{"formula": "Ba2La2CoTe2O12", "sg": "R-3", "experiment": "ordered moment = 0.63 μB (for Co, 1.6 K, powder neutron diffraction)", "xc": "GGA-PBEsol", "stiffness matrix element C44 [GPa]": 48.49, "maximum local spin moment [Bohr magnetons]": 2.496, "polycrystalline Poisson's ratio ν (Hill average)": 0.319, "polycrystalline P-wave velocity [km s⁻¹]": 4.908, "polycrystalline transverse sound velocity [km s⁻¹]": 2.531, "elastic-constant Debye temperature T_D [K]": 354.3}
{"formula": "Fe2YBSi", "sg": "I4mm", "xc": "PET-OMat-S (machine-learned potential)", "stiffness matrix element C44 [GPa]": 107.4, "polycrystalline Poisson's ratio ν (Hill average)": 0.264, "polycrystalline P-wave velocity [km s⁻¹]": 5.927, "polycrystalline transverse sound velocity [km s⁻¹]": 3.354, "elastic-constant Debye temperature T_D [K]": 469.4}
{"formula": "Cu2Ag3", "sg": "I4/mmm", "xc": "MEAM (force field)", "stiffness matrix element C44 [GPa]": 65.90, "polycrystalline Poisson's ratio ν (Hill average)": 0.340, "polycrystalline P-wave velocity [km s⁻¹]": 4.243, "polycrystalline transverse sound velocity [km s⁻¹]": 2.089, "elastic-constant Debye temperature T_D [K]": 284.6}
{"formula": "In3AuNi2Y3", "sg": "P-62m", "xc": "PET-OMat-S (machine-learned potential)", "stiffness matrix element C44 [GPa]": 52.16, "polycrystalline Poisson's ratio ν (Hill average)": 0.320, "polycrystalline P-wave velocity [km s⁻¹]": 3.959, "polycrystalline transverse sound velocity [km s⁻¹]": 2.038, "elastic-constant Debye temperature T_D [K]": 244.6}
{"formula": "InZnHf4C2", "sg": "P-6m2", "xc": "PET-MAD-S 1.6 (machine-learned potential)", "stiffness matrix element C44 [GPa]": 64.81, "polycrystalline Poisson's ratio ν (Hill average)": 0.221, "polycrystalline P-wave velocity [km s⁻¹]": 4.529, "polycrystalline transverse sound velocity [km s⁻¹]": 2.712, "elastic-constant Debye temperature T_D [K]": 349.2}
{"formula": "BaGe7P12", "sg": "R-3", "xc": "PET-OMat-S (machine-learned potential)", "stiffness matrix element C44 [GPa]": 24.76, "polycrystalline Poisson's ratio ν (Hill average)": 0.208}
{"formula": "GaAgSc", "sg": "P-62m", "xc": "MACE-MPA-0 (machine-learned potential)", "stiffness matrix element C44 [GPa]": 42.14, "polycrystalline Poisson's ratio ν (Hill average)": 0.316, "polycrystalline P-wave velocity [km s⁻¹]": 4.316, "polycrystalline transverse sound velocity [km s⁻¹]": 2.239, "elastic-constant Debye temperature T_D [K]": 281.4}
{"formula": "Cd2OS", "sg": "I-42d", "xc": "MACE-MPA-0 (machine-learned potential)", "stiffness matrix element C44 [GPa]": 30.60, "polycrystalline Poisson's ratio ν (Hill average)": 0.385, "polycrystalline P-wave velocity [km s⁻¹]": 4.189, "polycrystalline transverse sound velocity [km s⁻¹]": 1.811, "elastic-constant Debye temperature T_D [K]": 220.8}
{"formula": "Al3GaAsSb3", "sg": "P3m1", "xc": "GGA-PBEsol", "stiffness matrix element C44 [GPa]": 23.27, "polycrystalline Poisson's ratio ν (Hill average)": 0.283, "hardness (Vickers, empirical estimate) [GPa]": 4.239, "polycrystalline P-wave velocity [km s⁻¹]": 4.567, "polycrystalline transverse sound velocity [km s⁻¹]": 2.512, "elastic-constant Debye temperature T_D [K]": 275.9}
{"formula": "Ga5InBAs7", "sg": "R3m", "xc": "GFN1-xTB (tight binding)", "stiffness matrix element C44 [GPa]": 25.87, "polycrystalline Poisson's ratio ν (Hill average)": 0.332, "hardness (Vickers, empirical estimate) [GPa]": 3.725}
{"formula": "Al7RhRu6", "sg": "P4/mmm", "xc": "PET-OMat-S (machine-learned potential)", "stiffness matrix element C44 [GPa]": 119.4, "polycrystalline Poisson's ratio ν (Hill average)": 0.282}
{"formula": "Ca2Ir4InGe3", "sg": "P-4m2", "xc": "PET-OMAD-S (machine-learned potential)", "stiffness matrix element C44 [GPa]": 34.97, "polycrystalline Poisson's ratio ν (Hill average)": 0.374}
{"formula": "HfBaAs2", "sg": "P63/mmc", "xc": "PET-OMat-S (machine-learned potential)", "stiffness matrix element C44 [GPa]": 49.14, "polycrystalline Poisson's ratio ν (Hill average)": 0.259, "polycrystalline P-wave velocity [km s⁻¹]": 3.947, "polycrystalline transverse sound velocity [km s⁻¹]": 2.250, "elastic-constant Debye temperature T_D [K]": 248.8}
{"formula": "W3VCN3", "sg": "P3m1", "xc": "PET-MAD-S 1.6 (machine-learned potential)", "stiffness matrix element C44 [GPa]": 130.6, "polycrystalline Poisson's ratio ν (Hill average)": 0.280, "polycrystalline P-wave velocity [km s⁻¹]": 6.205, "polycrystalline transverse sound velocity [km s⁻¹]": 3.430, "elastic-constant Debye temperature T_D [K]": 530.0}
{"formula": "MoCrCN", "sg": "P-3m1", "xc": "PET-OMat-S (machine-learned potential)", "stiffness matrix element C44 [GPa]": 277.9, "polycrystalline Poisson's ratio ν (Hill average)": 0.218, "polycrystalline P-wave velocity [km s⁻¹]": 9.402, "polycrystalline transverse sound velocity [km s⁻¹]": 5.648, "elastic-constant Debye temperature T_D [K]": 888.4}
{"formula": "ZnHg4Se2Te3", "sg": "R3m", "xc": "PET-MAD-S 1.6 (machine-learned potential)", "stiffness matrix element C44 [GPa]": 13.08, "polycrystalline Poisson's ratio ν (Hill average)": 0.354, "polycrystalline P-wave velocity [km s⁻¹]": 2.880, "polycrystalline transverse sound velocity [km s⁻¹]": 1.370, "elastic-constant Debye temperature T_D [K]": 144.9}
{"formula": "Al3FeSc4", "sg": "P4/mmm", "xc": "SevenNet-0 (machine-learned potential)", "stiffness matrix element C44 [GPa]": 29.56, "polycrystalline Poisson's ratio ν (Hill average)": 0.391, "polycrystalline P-wave velocity [km s⁻¹]": 5.592, "polycrystalline transverse sound velocity [km s⁻¹]": 2.365, "elastic-constant Debye temperature T_D [K]": 300.5}
{"formula": "Fe2La3N3P2", "sg": "I4/mmm", "xc": "PET-OMat-S (machine-learned potential)", "stiffness matrix element C44 [GPa]": 81.14, "polycrystalline Poisson's ratio ν (Hill average)": 0.261, "polycrystalline P-wave velocity [km s⁻¹]": 6.151, "polycrystalline transverse sound velocity [km s⁻¹]": 3.500, "elastic-constant Debye temperature T_D [K]": 465.6}
{"formula": "Zn4STe3", "sg": "I-42m", "xc": "Stillinger-Weber (force field)", "stiffness matrix element C44 [GPa]": 34.95, "polycrystalline Poisson's ratio ν (Hill average)": 0.333, "polycrystalline P-wave velocity [km s⁻¹]": 4.626, "polycrystalline transverse sound velocity [km s⁻¹]": 2.314, "elastic-constant Debye temperature T_D [K]": 260.6}
{"formula": "Al6Ag", "sg": "R-3m", "xc": "EAM (force field)", "stiffness matrix element C44 [GPa]": 25.35, "polycrystalline Poisson's ratio ν (Hill average)": 0.355, "polycrystalline P-wave velocity [km s⁻¹]": 5.625, "polycrystalline transverse sound velocity [km s⁻¹]": 2.667, "elastic-constant Debye temperature T_D [K]": 350.0}
{"formula": "AlCuSc2", "sg": "P4/mmm", "xc": "SevenNet-l3i5 (machine-learned potential)", "stiffness matrix element C44 [GPa]": 41.33, "polycrystalline Poisson's ratio ν (Hill average)": 0.349}
{"formula": "Fe3Mn5Nb8", "sg": "Pm-3m", "xc": "GGA-PBEsol", "stiffness matrix element C44 [GPa]": 63.17, "highest phonon frequency at q = 0 for the cell used in the calculation [cm^-1]": 279.6, "maximum local spin moment [Bohr magnetons]": 1.008, "mixing energy relative to NbMn and NbFe in the Pm-3m structure [meV/atom]": 9.552, "polycrystalline Poisson's ratio ν (Hill average)": 0.346, "polycrystalline P-wave velocity [km s⁻¹]": 6.152}
{"formula": "PbCaS2", "sg": "P4/mmm", "xc": "GGA-PBEsol", "stiffness matrix element C44 [GPa]": 21.21, "polycrystalline Poisson's ratio ν (Hill average)": 0.263, "polycrystalline P-wave velocity [km s⁻¹]": 4.446, "polycrystalline transverse sound velocity [km s⁻¹]": 2.522, "elastic-constant Debye temperature T_D [K]": 288.1}
{"formula": "Cd3Hg2SeTe4", "sg": "R3m", "xc": "PET-OMAD-S (machine-learned potential)", "stiffness matrix element C44 [GPa]": 11.05, "polycrystalline Poisson's ratio ν (Hill average)": 0.361, "polycrystalline P-wave velocity [km s⁻¹]": 2.976, "polycrystalline transverse sound velocity [km s⁻¹]": 1.388, "elastic-constant Debye temperature T_D [K]": 144.8}